Simulation summary

Calculations on Na5Fe4O9 (C2/m) with r2SCAN+U yield a heat of formation of -1.67 eV/atom.

Calculations on ordered Ta<sub>0.5</sub>Nb<sub>0.5</sub>I<sub>4</sub> (Cc) with DFT-HSE06 yield a calculated band gap of 1.17 eV.

Calculations on CsFe4S4I (Cmmm) with DFT-r2SCAN yield a heat of formation of -0.78 eV/atom.

Calculations on Rb2Cu2ZrS4 (P42/mcm) (element: Cu) with PBEsol, harmonic yield a Cu RMS thermal displacement per Cartesian direction at 298 K from PBEsol of 0.127 Å.

Calculations on Cs<sub>2</sub>ThAs<sub>2</sub> (Ibam) with r2SCAN+rVV10 yield a total magnetic moment per atom of 0.00 μB/atom.

With DFT-r2SCAN, we obtain for Ba4Ag3Ge20 (Pm-3n) a volume of 23.9 A^3/atom. Experimentally, it has a volume of 23.59 Å³/atom (diffraction).

Calculations on BiFeS<sub>2</sub>Cl (Pnma) with DFT-r2SCAN yield a max. atomic moment of 3.43 Bohr magnetons, a J<sub>s</sub> of 0.00 T and an E(lowest non-FM order) − E(FM) of -39 meV per magnetic atom.

With r2SCANh, we obtain for CsFeF<sub>4</sub> (P4/mmm) a calculated band gap of 4.10 eV.

With DFT-r2SCAN, we obtain for Y<sub>5</sub>CAs<sub>3</sub> (R3m) (no spin) a calculated density of 5.15 g/cm³, a crystal binding energy relative to isolated atoms of 5.33 eV/atom and a D(E<sub>F</sub>) of 0.391 per eV per atom.

Calculations on ZrBe<sub>2</sub> (P6/mmm) with DFT-r2SCAN yield a volume of 13.7 A^3/atom.

Calculations on CsCoO<sub>2</sub> (P2<sub>1</sub>2<sub>1</sub>2<sub>1</sub>) with r2SCAN+U yield a max. atomic moment of 2.68 Bohr magnetons, a J<sub>s</sub> of 0.00 T and an E(lowest non-FM order) − E(FM) of -254 meV per magnetic atom. In experiments on CsCoO2 (Cmce), the ordered moment is 2.628 μB (for Co, 300 K, neutron powder diffraction).

Calculations on Rb2PtCl6 (Fm-3m) with DD-r2SCANH with spin-orbit coupling yield a smallest vertical gap relative to the band gap E<sub>g</sub>, both from DD-r2SCANH of 0.00 eV.